Simulation summary

| Compound | Space group | Case | Theory | Remark | Volume [Å³ per atom] | lab value |
|---|---|---|---|---|---|---|
| Pt2 S2 Se4 Sn1 | C2/m | - | r²SCAN+D3(BJ) | - | 22.1 | - |
| Al6 Ca2 Zn1 | C2/m | - | optPBE-vdW | - | 20.5 | - |
| Cu1 Nb1 O3 | C2/m | -3% biaxial strain in the (100) plane | r²SCAN | - | 13.1 | unstrained Cu1 Nb1 O3 (C2/m): volume 13.54 Å³/atom (diffraction) |
| Nb1 Ru2 Ta5 | I4/mmm | - | GGA-PBEsol | - | 16.5 | - |
| Bi1 P1 Sc2 | P63/mmc | at 1 GPa | r²SCAN+SOC | - | 22.3 | - |
| Al1 Nb2 V3 | R-3m | -2.4% biaxial strain in the (11-20) plane | PET-OMAD-S (machine-learned potential) | - | 14.6 | - |
| hcp Hf | P63/mmc | -1% biaxial strain in the (10-10) plane | HSE | - | 22.5 | unstrained Hf (P63/mmc): volume 22.38 Å³/atom (diffraction) |
| O4 Pt1 Sn1 | Fdd2 | - | GGA-PBEsol | - | 11.5 | - |
| Ir1 Ni2 Sr2 | Immm | - | AM05 | - | 20.3 | - |
| Ba2 Lu1 O6 Ta1 | Fm-3m | - | BEEF-vdW | - | 15.2 | - |
| zinc-blende SiGe | F-43m | - | GFN1-xTB (tight binding) | - | 23.1 | - |
| Br1 F2 Na1 | P63/mmc | - | GGA-PBEsol | - | 18.3 | - |
| Al3P2As | P63mc | - | GGA-PBEsol | - | 21.2 | - |
| Ti8Al2BiSb | P-1 | - | HISS | - | 17.2 | - |
| At1 H2 Na3 | I4/mmm | -2% biaxial strain in the (001) plane | r²SCAN | - | 20.4 | - |
| Bi1 Er2 S2 | I4/mmm | - | SevenNet-l3i5 (machine-learned potential) | doubtful: it relaxed to a cell whose proportions differ from the given one's by over 8% | 26.4 | - |
| epsilon-In2S3 | - | at 4 GPa | HSE | - | 21.2 | In2S3 (R-3c) at ambient pressure: volume 21.83 Å³/atom (diffraction) |
| Ag4 Br2 Cl1 I5 | Cm | - | rVV10 | - | 31.9 | - |
| Cu2ZnSnS4 | I-4 | - | MACE-MPA-0 (machine-learned potential) | - | 20.4 | volume 20.02 Å³/atom (293 K, diffraction) |
| Cu5 Ge1 | C2/m | - | GGA-PBEsol | - | 11.9 | - |
| Co2 Gd1 Lu1 Si2 | Imma | - | GGA-PBEsol | - | 16.4 | - |
| Sc6 Si1 Sn2 Te3 | C2/m | at 2 GPa | PET-OMAD-S (machine-learned potential) | - | 23.1 | - |
| Ba1 Ga1 | R-3m | - | GGA-PBEsol | - | 37.4 | - |
| K3 Nb2 O8 Sc1 | P-3m1 | - | GGA-PBEsol | - | 16.2 | - |
| PoTeCl2 | C2/m | - | optPBE-vdW | - | 31.4 | - |
| Ge1 Nb2 | P4/nmm | - | GGA-PBEsol | - | 16.8 | - |
| Al1 Pt1 Ta1 | F-43m | - | PET-OMat-S (machine-learned potential) | - | 18.6 | - |
| As4 Pb3 | P-43m | - | GGA-PBEsol | - | 28.6 | - |
| S8 Ti3 Zr1 | R-3m | at 3 GPa | GFN1-xTB (tight binding) | - | 18.1 | - |
| Ag5 In1 | P4/mmm | - | GGA-PBEsol | - | 17.6 | - |
| RuAgO3 | Pmmm | - | r²SCAN | - | 12.0 | - |
| POF | P21 | - | PET-OMat-S+D3(BJ) (machine-learned potential) | - | 16.3 | - |